Computed values

Task: estimate the PET-MAD-S 1.6 (machine-learned potential) result for CuInW₂O₈ (space group C2/c).
Answer: volume 12 Å³/atom
In experiments on it, the volume is 11.68 Å³/atom (diffraction).

Q: What does GGA-PBEsol give for TiGaB (space group P6̄m2)?
A: The density of states within about 0.4 eV of the Fermi level is 0.224 states/eV per atom and the highest zone-centre vibration of the computed cell is 669.3 cm⁻¹.

Task: estimate the GGA-PBEsol result for CuCd₂GaTe₄ (space group I4̄).
Answer: volume 30 Å³/atom

Task: estimate the r²SCAN result for TiTaAlC (space group P63mc).
Answer: energy of formation -0.8 eV/atom

Task: estimate the HSE06 result for TaCr2N (space group Cmmm).
Answer: lowest optical phonon at the zone centre (negative if imaginary) 130.9 cm⁻¹

Q: What does LDA give for Y3AgZn2 (space group P4/mmm)?
A: The volume is 21 Å³/atom.

Q: What does r²SCAN give for Te₃SeO₈ (space group C2) (at 2 GPa)?
A: The lowest optical phonon at the zone centre (negative if imaginary) is 57.02 cm⁻¹.

Task: estimate the HSE06 result for SrZn2TeO6 (space group R-3).
Answer: volume 14 Å³/atom

Task: estimate the GGA-PBEsol result for Sr3InO (space group Pm-3m) (remark: doubtful).
Answer: electron-phonon coupling constant λ 0.580

Task: estimate the HSE03 result for TaGeSi (space group Fdd2).
Answer: density of states within about 0.2 eV of the Fermi level 0.220 states/eV per atom

Q: What does GGA-PBEsol give for K₄CdAs₂ (space group R3̄m)?
A: The energy of formation is -0.4 eV/atom.

Q: What does r²SCAN give for YAgO2 (space group C2/m)?
A: The density is 5.759 g/cm³, the mean distance to the nearest neighbour is 2.113 Å, the lattice constant a is 6.068 Å, the lattice constant b is 3.503 Å, the lattice constant c is 6.528 Å and the β of the conventional cell is 108.1 °.

Q: What does GGA-PBEsol give for Sr2PtO4 (space group Imma)?
A: The energy of formation is -1.9 eV/atom.

Task: estimate the SevenNet-0 (machine-learned potential) result for FeCo₄ (space group I4/m).
Answer: volume 11 Å³/atom

Q: What does GGA-PBEsol give for TaRuIrAl (space group Pmmm)?
A: The transverse speed of sound in a polycrystal is 2.700 km/s and the elastic Debye temperature is 368.1 K.

Q: What does HSE12s give for hcp Pb (space group P63/mmc) (started as hcp)?
A: The density of states within about 0.2 eV of the Fermi level is 0.480 states/eV per atom and the mean Fermi velocity is 13.26 10⁵ m/s.

Task: estimate the r²SCAN+D4 result for LiCa2AgBr6 (space group R3) (on the lattice of LiCa2AgCl6).
Answer: lowest optical phonon at the zone centre (negative if imaginary) 49.67 cm⁻¹, mean electronic relative permittivity 3.717, long-wavelength refractive index (mean over directions) 1.928 and birefringence (extraordinary less ordinary index) -0.003

Q: What does WC give for WMoSi (space group Pmmn)?
A: The density of states within about 0.2 eV of the Fermi level is 0.483 states/eV per atom.

Q: What does WC give for rock-salt cesium bromide (remark: doubtful: it includes the strain energy of another functional's geometry)?
A: The energy relative to the CsCl type structure is -5.35 meV/atom.

Q: What does r²SCAN+D3(BJ)-ATM give for Zn2Al3InO8 (space group R-3m)?
A: The lowest optical phonon at the zone centre (negative if imaginary) is 140.6 cm⁻¹, the mean electronic relative permittivity is 3.479, the long-wavelength refractive index (mean over directions) is 1.865 and the birefringence (extraordinary less ordinary index) is 0.079.

Q: What does r²SCAN+D3(BJ) give for niobium diphosphide (space group C2/m) (-1% biaxial strain in the (001) plane)?
A: The energy relative to the unstrained cell is 3.216 meV/atom and the mean in-plane stress, positive in tension is -3.302 GPa.

Q: What does vdW-DF-cx give for LiTaIrAl (space group F4̄3m)?
A: The energy of formation is -0.6 eV/atom.

Q: What does LDA give for YNi₃Cu₂ (space group P6/mmm) (-0.75% biaxial strain in the (0001) plane)?
A: The computed band gap is 0.0 eV.

Q: What does HSE06 give for rock-salt germanium selenide?
A: The computed band gap is 0.2 eV.
Experimentally, GeSe (Pnma) has a band gap of 1.08 eV (indirect).

Q: What does SevenNet-0 (machine-learned potential) give for silver orthotellurate (space group R3̄) (remark: doubtful: it relaxed to a cell whose proportions differ from the given one's by over 8%)?
A: The elastic constant C44 is 16.98 GPa, the Poisson's ratio (Hill average) is 0.388, the longitudinal speed of sound in a polycrystal is 2.858 km/s, the transverse speed of sound in a polycrystal is 1.225 km/s and the elastic Debye temperature is 165.4 K.

Task: estimate the rVV10 result for Cu₂SiCl₆ (space group R3).
Answer: lowest optical phonon at the zone centre (negative if imaginary) 69.28 cm⁻¹

Q: What does MACE-MPA-0 (machine-learned potential) give for Cs₂NbOF₅ (space group I4mm) (remark: without LO-TO splitting)?
A: The top optical phonon is 863 cm-1.

Task: estimate the HSE06 result for MgHg₂ZnTe₄ (space group P4̄m2).
Answer: energy of formation -0.5 eV/atom

Q: What does rigid-ion Morse (force field) give for monoclinic ZrO2 (space group P21/c) (-1.2% uniaxial strain along [010])?
A: The volume is 12 Å³/atom.
In the lab, unstrained ZrO2 (P21/c) shows a volume of 11.70 Å³/atom (diffraction).

Task: estimate the LDA result for BaSrSn (space group F-43m).
Answer: Poisson's ratio (Hill average) 0.303, longitudinal speed of sound in a polycrystal 3.088 km/s, transverse speed of sound in a polycrystal 1.643 km/s, elastic Debye temperature 156.0 K and hole mass (harmonic mean over directions) 0.472 m_e

Task: estimate the rev-vdW-DF2 result for silicon carbide (space group P6̄m2) (-3% uniaxial strain along [0001]).
Answer: computed smallest direct gap 1.746 eV
When unstrained SiC (cubic, F-43m) is measured, the smallest direct gap is 6.0 eV (300 K).

Q: What does GGA-PBEsol give for B₂Al₂NAs₃ (space group C2)?
A: The volume is 15 Å³/atom.